formula	symmetry	case	theory	remark	result	experimental value
FeThO₃	Pnma	-	r2SCAN+U	-	largest local moment 3.40 μB; magnetisation μ_0M 0.00 T; E(lowest non-FM order) − E(FM) -48 meV per magnetic atom	-
LiCrTe₂	R3̄m	-	r2SCAN+rVV10	-	bulk modulus 42 GPa	-
Pd₆Ga₂B	Fm3̄m	-	DFT (PBEsol)	-	V/N 13.9 Å³/atom	-
Cs₂WO₄	Pnma	-	DFT (r2SCAN)	-	E_form -2.38 eV/atom	-
Sc₃Hf₂B₄N₃	R3̄m	-	DFT (r2SCAN)	-	V/N 10.7 Å³/atom	-
Fe2Si	P-3m1	-	DFT (r2SCAN)	-	largest local moment 2.75 μB; magnetisation μ_0M 1.37 T	-
rock-salt YTe	-	-	r2SCAN+rVV10	-	bulk modulus 69 GPa	bulk modulus = 67 GPa (powder, high-pressure energy-dispersive XRD)
CsSc3O5	Pmmm	-	DFT (r2SCAN)	-	V/N 14.8 Å³/atom	-
LiLuMgN₂	P3m1	-	DFT (r2SCAN)	-	bulk modulus 140 GPa	-
KNbTeO₆	P4₁	(1 0 0) facet	DFT (r2SCAN)	perhaps lowered by a distortion	surface energy γ 1.02 J m-2	-
Ba₂PdPt	P3̄m1	-	DFT (r2SCAN)	-	V/N 30.7 Å³/atom	-
Pb₄TiO₆	Cc	(1 1 0) facet	DFT (r2SCAN)	-	surface energy γ 0.32 J m-2	-
YAcS3	Pnma	-	hybrid DFT (HSE06)	-	calculated energy gap 3.48 eV	-
Ba₄Nd₄Cd₄HF	I4̄	-	r2SCAN+rVV10	4f moments left out; the magnetic order is undecided	largest local moment 0.06 μB; magnetisation μ_0M 0.03 T; magnitude of the spin polarisation P at the Fermi energy 14 %	-
Cu2CdSnSe2S2	C2	(100) surface	the study of adsorption in HSE06 (starting from r2SCAN's structures)	-	adsorption energy E_ads of CO calculated with the HSE06 hybrid functional -0.36 eV	-
MnFe₃SiTe₂Cl₂	P3m1	-	DFT (r2SCAN)	-	modulus of rigidity (G) 10 GPa; E-modulus 28 GPa	-
Pb7SnTe8	P-1	(120) surface	r2SCAN+rVV10	-	ionisation energy 4.61 eV	-
GeB₂O₄	R3̄	-	DFT (r2SCAN)	-	bulk modulus 49 GPa	-
Fe3Pt	P63/mmc	-	DFT (r2SCAN)	-	V/N 13.2 Å³/atom	Fe3Pt (Pm-3m): volume = 12.97 Å³/atom (diffraction)
NaLa₄As₂Te₃	R3̄m	-	DFT (r2SCAN)	-	E_surf for the lowest-energy termination of the most easily formed face 0.36 J m-2; work function of the most stable termination of the lowest-energy surface 2.54 eV	-
MnPd₁₅S₁₆	I4̄	-	DFT (r2SCAN)	-	largest local moment 4.07 μB; magnetisation μ_0M 0.00 T; E(lowest non-FM order) − E(FM) -5 meV per magnetic atom	-
Mg₄₆N₃₁H₃	P1	-	r2SCANh	-	mass per unit volume 2.64 g/cm^3; formation energy ΔE_cp relative to the most competing phases 64 meV/atom	-
Li₂CdSnS₄	Pmn2₁	-	DFT (r2SCAN)	-	E_form -1.01 eV/atom	-
NaFe₁₀Co₁₂Bi₂	Pmma	-	r2SCAN, for its lowest face	-	surface energy 0.31 J m-2; work function 3.20 eV	-